DFT results

DFT (PBEsol) run on cubic cadmium telluride finished: computed Eg^dir = 0.624 eV [measured: band gap = 1.45 eV (cubic)]
DFT (PBEsol) run on K2PdC2 in P-3m1, +1.5% uniaxial strain along [0001] finished: computed Eg^dir = 1.437 eV [measured: unstrained K2PdC2 (P-3m1): smallest direct gap = 2.55 eV (powder, diffuse reflectance)]